DFT results

rev-vdW-DF2 gives Sn2SbNbO6 [Amm2] a lattice parameter a of 6.383 Å, a b-axis lattice constant of 3.822 Å, a cell parameter along the c axis of 13.60 Å, a ρ of 5.486 g/cm3 and an average nearest-neighbor distance ⟨d_NN⟩ of 2.036 Å. DFT (PBE) gives orthorhombic HfVSi2 [Pmmm] a formation enthalpy of -0.31 eV atom⁻¹. DFT (PBE) predicts that orthorhombic RuIrCo [Imm2] (ε = -2.4% along [001], all other strain components zero) has a mean density of states in a window of roughly ±0.2 eV centred on E_F of 1.107 states/eV per atom, an avg. Fermi velocity v_F of 3.906 10⁵ m/s, a DOS spin polarization near E_F of -18.55 %, a maximum local spin moment of 0.852 Bohr magnetons, a strain-induced change in total energy of 14.71 meV/atom and a uniaxial normal stress (compression negative) of -15.41 GPa. Stillinger-Weber (force field) gives a sheet of Mo2SeS3 (-1.6% biaxial strain in its plane) a frequency of the lowest Γ-point optical mode (negative values denote imaginary frequencies) of 136.3 cm-1. DFT (PBEsol) gives tetragonal Bi2FeAlO6 [P4/mmm] a V/N of 10.7 Å^3/atom. DFT (PBEsol) predicts that arsenopyrite-type CoSb2 has a mean density of states in a window of roughly ±0.4 eV centred on E_F of 0.275 states/eV per atom and a ΔE (vs. Pnnm phase) of -10.35 meV/atom. SevenNet-l3i5 (machine-learned potential) gives Al3InP4 [P-43m] (+1% biaxial strain in the (001) plane, other dimensions held) a frequency of the lowest Γ-point optical mode (negative values denote imaginary frequencies) of 103.6 cm-1. DFT (PBE) predicts that monoclinic Ta2Se3 [P2_1/m] has a V/N of 20.4 Å^3/atom. rVV10 gives Sn2Ge3Si3 [P3m1] (remark: doubtful: it includes the strain energy of another functional's geometry) a formation enthalpy of 0.12 eV atom⁻¹. When unstrained KTaO3 (perovskite, Pm-3m) is measured, the electron mass is 0.8 m_e (density-of-states, Seebeck coefficient). r2SCAN meta-GGA gives cubic KTaO3 [Pm-3m] (-4.5% axial strain in the [111] direction) (remark: doubtful: the result may have an error that comes from the set-up or the analysis) an electron effective mass m* of 0.42 m_e. PET-OMat-S+D3(BJ) (machine-learned potential) gives tetragonal HgZnTe2 [P-4m2] (-1.5% axial strain in the [110] direction) a V/N of 31.4 Å^3/atom. PW91 gives monoclinic Zr2CN [C2/m] (+1.2% isotropic strain within the (001) plane) a mean density of states in a window of roughly ±0.2 eV centred on E_F of 0.269 states/eV per atom. MACE-MPA-0 (machine-learned potential) gives TiNbSi4 [F222] (+0.5% biaxial strain in the (100) plane) a strain-induced change in total energy of 0.922 meV/atom and a direction-averaged in-plane stress σ_ip (positive for tension) of 2.016 GPa. Measurements on Sn3PO4F3 (R3) find an optical gap of 4.31 eV (at room temperature, by diffuse reflectance, on a powder). HSE06@PBE predicts that rhombohedral Sn3PO4F3 [R3] has a calculated direct gap E_g,dir of 4.989 eV. DFT (PBEsol) predicts that trigonal Tl2MoO6 [P-31m] has a Debye temperature from elastic wave velocities of 363.5 K. DFT (PBEsol) predicts that monoclinic CuInW2O8 [C2/c] (+2.4% (100) biaxial strain, out-of-plane dimension fixed) has a calculated direct gap E_g,dir of 0.696 eV. GFN1-xTB (tight binding) gives monoclinic ZrTi7N4 [Cm] (remark: doubtful: it relaxed to a cell whose proportions differ from the given one's by over 8%; without LO-TO splitting) a highest phonon wavenumber at q = 0 (without LO–TO splitting) of 418 cm-1. GLLB-SC gives natroxalate (NaCO2) a calculated bandgap energy of 5.68 eV. PBE+D3(BJ) predicts that orthorhombic NaAlTe2 [Amm2] has a mean density of states in a window of roughly ±0.2 eV centred on E_F of 0.400 states/eV per atom and an avg. Fermi velocity v_F of 6.141 10⁵ m/s. r2SCAN meta-GGA gives rhombohedral PtCu6 [R-3m] (-3% isotropic strain within the (0001) plane) a lattice parameter a of 2.538 Å, a cell parameter along the c axis of 44.55 Å, a ρ of 11.55 g/cm3, an average nearest-neighbor distance ⟨d_NN⟩ of 2.527 Å, a shortest Pt–neighbor distance in the first coordination shell of 2.538 Å and a distance from platinum to the furthest atom in its first coordination sphere of 2.700 Å. r²SCAN+SOC gives NbW4Ge3Si7 [Cm] (remark: doubtful: it includes the strain energy of another functional's geometry) a formation enthalpy of -0.18 eV atom⁻¹. HSE06@PBE gives a two-dimensional structure of SnPbSSe (remark: doubtful) an ionization energy of 4.85 eV. PBE+D3(BJ) predicts that rhombohedral Al2B2N3As [R3m] (at p = 3 GPa) has a mean density of states in a window of roughly ±0.2 eV centred on E_F of 0.094 states/eV per atom. DFT (PBE) gives cubic HgSO4 [F-43m] (remark: without LO-TO splitting) a highest phonon wavenumber at q = 0 (without LO–TO splitting) of 1072 cm-1.